Simulation summary

formula  symmetry  system  observed  method  remark  result
Na₂SVO₄F₃  P1̄, #2  neutral O monovacancy (site 4 of 4), supercell of 44 atoms  -  r2SCAN  -  computed width of the largest electronic gap close to E_F 0.900 eV; computed E_LUMO − E_HOMO 0.776 eV
KLuO₂  P6₃/mmc, #194  neutral H interstitial defect, supercell of 32 atoms  -  SCAN+rVV10  -  computed width of the largest electronic gap close to E_F 3.115 eV; computed E_LUMO − E_HOMO 0.175 eV
GeSiN₂O  Pmm2, #25  -  -  TASK  -  computed width of the largest electronic gap close to E_F 5.365 eV; computed E_LUMO − E_HOMO 5.365 eV
AgCrO3F  C2/m  S substituting for O (1-fold site), 1 in 12  -  HSE06+D3(BJ)  -  computed width of the largest electronic gap close to E_F 2.321 eV; computed E_LUMO − E_HOMO 2.321 eV
CaCu₃Sn₄O₁₂  Im3̄, #204  neutral Sn monovacancy, supercell of 40 atoms  -  r2SCAN+D3(BJ)-ATM  -  computed width of the largest electronic gap close to E_F 0.886 eV; computed E_LUMO − E_HOMO 0.000 eV
CdZn₂O₃  Cc, #9  -  -  DD-RSH-CAM  -  computed width of the largest electronic gap close to E_F 2.639 eV; computed E_LUMO − E_HOMO 2.639 eV
Cd₄Zn₂Se₃Te₃  P3m1, #156  -  -  rev-vdW-DF2  -  computed width of the largest electronic gap close to E_F 0.205 eV; computed E_LUMO − E_HOMO 0.205 eV
Y₆ScInN₈  P2/m, #10  neutral Y monovacancy (site 3 of 4), supercell of 32 atoms  -  HSE06  -  computed width of the largest electronic gap close to E_F 1.876 eV; computed E_LUMO − E_HOMO 0.000 eV
CaGeP₂O₈  C2/c, #15  Bi replacing Ge, substitution level 1/4  -  DD-r2SCANH  -  computed width of the largest electronic gap close to E_F 3.734 eV; computed E_LUMO − E_HOMO 2.895 eV; total spin moment per cell 1 μB; max. atomic spin moment m_s 0.201 μB
HgZnSTe  P-4m2  -  -  PBEsol0  -  computed width of the largest electronic gap close to E_F 1.288 eV; computed E_LUMO − E_HOMO 1.288 eV
SrBi₂O₄  C2/m, #12  Na replacing Sr, substitution level 1/4  -  r2SCAN+D3(BJ)  -  computed width of the largest electronic gap close to E_F 2.693 eV; computed E_LUMO − E_HOMO 0.319 eV
Ba₂LaRuO₆  R3̄, #148  W replacing Ba, substitution level 1/8  -  HSE06  not the ground state  computed width of the largest electronic gap close to E_F 1.717 eV; computed E_LUMO − E_HOMO 1.717 eV; total spin moment per cell 8 μB; max. atomic spin moment m_s 1.559 μB
strontium hafnium oxide (SrHfO₃)  R3̄c, #167  Sb replacing Hf, substitution level 1/6  undoped SrHfO3 (cubic perovskite, Pm-3m): band gap 6.1 eV  r2SCAN+D3(BJ)  -  computed width of the largest electronic gap close to E_F 3.182 eV; computed E_LUMO − E_HOMO 0.461 eV
tetragonal yttrium oxide chloride  P4/nmm, #129  neutral Li interstitial defect, supercell of 24 atoms  -  r2SCAN+rVV10  -  computed width of the largest electronic gap close to E_F 4.669 eV; computed E_LUMO − E_HOMO 0.000 eV
Cu2B2S3Se  C2  Te substituting for S (site 2 of 2), 1 in 12  -  LDA  -  computed width of the largest electronic gap close to E_F 1.423 eV; computed E_LUMO − E_HOMO 1.423 eV
Tl₂ZrS₃  P2₁/m, #11  Ti replacing Zr, substitution level 1/4  -  HLE17  -  computed width of the largest electronic gap close to E_F 0.793 eV; computed E_LUMO − E_HOMO 0.793 eV
Sc₂In₃GaN₆  Pm, #6  neutral antisite In on the Sc sublattice (site 2 of 2), supercell of 24 atoms  -  PBEsol  -  computed width of the largest electronic gap close to E_F 0.454 eV; computed E_LUMO − E_HOMO 0.454 eV
wurtzite boron monophosphide  -  -  BP (F-43m): band gap 2.0 eV (300 K)  HSE06  -  computed width of the largest electronic gap close to E_F 1.667 eV; computed E_LUMO − E_HOMO 1.667 eV
AuGaTe₂  P1, #1  -  -  HSE06+D3(BJ)  -  computed width of the largest electronic gap close to E_F 0.437 eV; computed E_LUMO − E_HOMO 0.437 eV
Mg₇ZnO₈  Cm, #8  -  -  HSE06  -  computed width of the largest electronic gap close to E_F 4.638 eV; computed E_LUMO − E_HOMO 4.638 eV
Rb4CuSi2O7  P-1  -  -  LDA  doubtful  computed width of the largest electronic gap close to E_F 1.349 eV
palmierite-type strontium orthovanadate  -  -  band gap 3.75 eV (powder, UV-vis diffuse reflectance)  TASK  -  computed width of the largest electronic gap close to E_F 4.527 eV; computed E_LUMO − E_HOMO 4.527 eV
Cd₅HgS₃Se₃  P3m1, #156  Al replacing Cd (site 1 of 5), substitution level 1/15  -  r2SCAN+rVV10  -  computed width of the largest electronic gap close to E_F 0.516 eV; computed E_LUMO − E_HOMO 0.000 eV
BaAg₂SiSTe₃  P1, #1  neutral Ag monovacancy (site 2 of 2), supercell of 32 atoms  -  LDA  -  computed width of the largest electronic gap close to E_F 0.663 eV; computed E_LUMO − E_HOMO 0.000 eV